Computed values

1. NiB2 (space group P6_3/mmc): DFT-r2SCAN (remark: without LO-TO splitting) top zone-centre optical mode 664 cm^-1
2. SnZn3SSe3 (space group Pmm2): DFT-PBEsol (remark: without LO-TO splitting) top zone-centre optical mode 289 cm^-1
3. KYSe2 (space group R-3m): DFT-PBEsol (remark: without LO-TO splitting) top zone-centre optical mode 211 cm^-1
4. PS2 (space group C2/m): HSE06+D3(BJ) (remark: without LO-TO splitting) top zone-centre optical mode 549 cm^-1
5. Hf2PtS5Se (space group P3m1), +2% strain along [1-100], no Poisson relaxation: r2SCAN+D3(BJ) (remark: without LO-TO splitting) top zone-centre optical mode 331 cm^-1
6. Cs3SeO4H (space group P-43m), cell parameters taken from Cs3SO4H: DFT-r2SCAN (remark: without LO-TO splitting) top zone-centre optical mode 856 cm^-1
7. Cd3Hg2STe4 (space group R3m): DFT-PBEsol (remark: without LO-TO splitting) top zone-centre optical mode 242 cm^-1
8. Y2NiZnC (space group P4/mmm): DFT-PBEsol (remark: without LO-TO splitting) top zone-centre optical mode 785 cm^-1
9. B4P3Sb (space group Amm2), uniaxially strained by +0.75% along [001]: DFT-r2SCAN (remark: without LO-TO splitting) top zone-centre optical mode 786 cm^-1
10. Zr2GaN (space group R-3m), cell parameters taken from Ti2GaN: DFT-PBEsol (remark: without LO-TO splitting) top zone-centre optical mode 668 cm^-1
11. Au2HgCl2Br2 (space group C2), on the lattice of Ag2HgCl2Br2: PET-OMAD-S+D3(BJ) (machine-learned potential) (remark: without LO-TO splitting) top zone-centre optical mode 315 cm^-1
12. InB4NAs4 (space group R3m): DFT-r2SCAN (remark: without LO-TO splitting) top zone-centre optical mode 945 cm^-1
13. In2O3 (space group P6_3/mmc), at 4 GPa: SevenNet-l3i5 (machine-learned potential) (remark: without LO-TO splitting) top zone-centre optical mode 590 cm^-1; vs lab value: In2O3 (cubic bixbyite, Ia-3) at ambient pressure: highest zone-centre phonon = 628 cm⁻¹ (powder, 300 K, Raman scattering)
14. LiScSn2O6 (space group R3), uniaxially strained by +1.2% along [0001]: DFT-r2SCAN (remark: without LO-TO splitting) top zone-centre optical mode 697 cm^-1
15. Hf6PtAl2 (space group P-62m), at 6 GPa: DFT-PBEsol (remark: without LO-TO splitting) top zone-centre optical mode 336 cm^-1
16. Al2In2PAs3 (space group C2/m), +1.2% (001) biaxial strain: DFT-PBEsol (remark: without LO-TO splitting) top zone-centre optical mode 251 cm^-1